DFT-PBEsol run on MgZnO2 (P3m1) finished: theoretical E_g (direct) = 1.692 eV [experiment: MgZnO2 (alloy, P63mc): band gap 4.5 eV (film)]
MEAM (force field) run on rocksalt NbC (Fm-3m, #225), P = 7.5 GPa finished: cell volume per atom = 12 A^3/atom [experiment: NbC (Fm-3m) at ambient pressure: volume 11.16 Å³/atom (diffraction)]
PBE+D3 run on beta′-CuZn, P = 12 GPa finished: ⟨v_F⟩ = 13.79 10⁵ m/s
DFT-PBEsol run on W5Nb3 (R32, #155) (remark: without LO-TO splitting) finished: maximum zone-center phonon frequency (no LO-TO splitting) = 275 1/cm
PET-OMAD-S (machine-learned potential) run on Mg3NF3 (Pm-3m), +1.2% biaxial strain in the (111) plane finished: softest optical mode frequency at q = 0 (negative if unstable) = 185.0 1/cm, directionally averaged lattice thermal conductivity κ_L at 300 K = 16.79 W/m·K, phonon thermal conductivity perpendicular to the c-axis at 300 K = 16.81 W/m·K, lattice thermal conductivity in the c direction at 300 K = 16.74 W/m·K, average κ_L at 300 K (isotopically pure) = 17.16 W/m·K
DFT (r2SCAN) run on HfTaCN (P3m1, #156) finished: electron-phonon resistivity at 300 K = 29 μΩ cm
PET-OMat-S (machine-learned potential) run on WNb (Pm-3m, #221) finished: cell volume per atom = 17 A^3/atom
PET-OMat-S (machine-learned potential) run on LiMgAs (F-43m, #216), P = 10 GPa finished: directionally averaged lattice thermal conductivity κ_L at 300 K = 20.69 W/m·K, average κ_L at 300 K (isotopically pure) = 20.98 W/m·K
hybrid DFT (HSE06) run on Li2CP2 (I4/mmm, #139) finished: theoretical E_g (direct) = 1.452 eV
DFT-PBEsol run on fcc Ca (Fm-3m, #225), P = 0.5 GPa finished: near-Fermi-level density of states (DOS, window half-width ≈ 0.2 eV) = 1.226 states/eV per atom, ⟨v_F⟩ = 3.402 10⁵ m/s, intraband plasma frequency ω_p (isotropic average) = 3.974 eV, ρ × λ (directional average) = 11.90 10⁻¹⁶ Ω m²
DFT-PBEsol run on half-Heusler MgPtSb (F-43m) (remark: without LO-TO splitting) finished: maximum zone-center phonon frequency (no LO-TO splitting) = 242 1/cm
HSE06@PBE run on NaZnAs (P4/nmm, #129), -2.25% equibiaxial strain in (001), other strain components zero finished: theoretical E_g (direct) = 1.325 eV
optB88-vdW run on MoPt2-type VPt2 finished: near-Fermi-level density of states (DOS, window half-width ≈ 0.2 eV) = 0.680 states/eV per atom, ⟨v_F⟩ = 4.721 10⁵ m/s
DFT-PBEsol run on YAuGe (P63mc) (remark: doubtful) finished: near-Fermi-level density of states (DOS, window half-width ≈ 0.2 eV) = 0.149 states/eV per atom
DFT-PBEsol run on anatase TiO2, P = 5 GPa finished: bulk modulus B_0 = 205 GPa [experiment: TiO2 (anatase, I41/amd) at ambient pressure: bulk modulus 190 GPa (298 K, isothermal)]
DFT-PBEsol run on ordered Ga0.5Sc0.5N (R3m, #160), at the lattice parameters of GaAlN2 finished: theoretical E_g (direct) = 3.291 eV